Calculated properties

monoclinic Al13Os4 [C2/m] by DFT (PBE) → unit-cell parameter a 17.72 Å, unit-cell edge length b 4.241 Å, unit-cell parameter c 7.814 Å, lattice angle β of the conventional cell 115.8 deg
MoB4 (molybdenum tetraboride) [Immm, No. 71], boron-site zinc, 1 in 20 by DFT (PBEsol) → unit-cell parameter a 2.955 Å, unit-cell edge length b 5.047 Å, unit-cell parameter c 5.828 Å, ⟨d⟩ from the doped site to its 4 NNs 2.099 Å, relative variation of the volume per atom 3.731 %
monoclinic Cs2MnTe2 [C2/c], barium at the cesium position (BaCs), substitution level 1/12 by DFT (r2SCAN) → unit-cell parameter a 10.66 Å, unit-cell edge length b 15.30 Å, unit-cell parameter c 7.137 Å, ⟨d⟩ from the doped site to its 10 NNs 3.872 Å, relative variation of the volume per atom -2.173 %
corundum-type titanium(III) oxide by DFT (PBE) → unit-cell parameter a 5.100 Å, unit-cell parameter c 14.01 Å, density 4.538 g/cm3, mean nearest-neighbour (NN) spacing 2.021 Å, min. internuclear distance 2.021 Å; vs lab value: a = 5.158, c = 13.611 Å (corundum, 296 K), density 4486 kg/m³ (corundum type)
M'-type yttrium tantalate by DFT (PBEsol) → unit-cell parameter a 5.105 Å, unit-cell edge length b 5.422 Å, unit-cell parameter c 5.287 Å; vs lab value: a = 5.109, c = 5.296 Å (powder, synchrotron X-ray diffraction, on the paper's own axes)
orthorhombic PtPdGe2 [Pmn21] by DFT (PBEsol) → unit-cell parameter a 3.644 Å, unit-cell edge length b 5.723 Å, unit-cell parameter c 6.139 Å, density 11.59 g/cm3, mean nearest-neighbour (NN) spacing 2.485 Å, min. internuclear distance 2.480 Å
rhombohedral ordered AlP0.5As0.5 [R3m], sulfur at the phosphorus position (SP), substitution level 1/7 by DFT (PBEsol) → unit-cell parameter a 3.933 Å, unit-cell parameter c 19.28 Å, ⟨d⟩ from the doped site to its 4 NNs 2.448 Å, relative variation of the volume per atom -0.593 %
MnP-type nickel monosilicide [Pnma] by DFT (PBE) → unit-cell parameter a 5.200 Å, unit-cell edge length b 3.335 Å, unit-cell parameter c 5.639 Å, density 5.895 g/cm3, mean nearest-neighbour (NN) spacing 2.289 Å, min. internuclear distance 2.289 Å; vs lab value: a = 5.173, b = 3.338, c = 5.605 Å (diffraction, on the paper's own axes), density 5.86 g/cm³ (B31 (MnP type))
trigonal ordered W0.5Mo0.5S0.5Te1.5 [P3m1], (0001) biaxial strain ε_∥ = +2.4%, ordered-cell indexing by rev-vdW-DF2 → unit-cell parameter a 3.523 Å, unit-cell parameter c 13.45 Å
tetragonal NbSiC2 [P-4m2], nitrogen at the carbon position (NC), substitution level 1/16 by DFT (PBEsol) → unit-cell parameter a 3.165 Å, unit-cell parameter c 4.829 Å, ⟨d⟩ from the doped site to its 4 NNs 1.985 Å, relative variation of the volume per atom -1.078 %
LiMgPdSn-type VFeCoAl by DFT (r2SCAN) → unit-cell parameter a 5.693 Å
monoclinic GeSi2N4 [Pm], carbon at the nitrogen position (CN) (site 6 of 8), substitution level 1/16 by DFT (PBE) → unit-cell parameter a 7.827 Å, unit-cell edge length b 3.003 Å, unit-cell parameter c 7.854 Å, ⟨d⟩ from the doped site to its 3 NNs 1.833 Å, relative variation of the volume per atom 1.305 %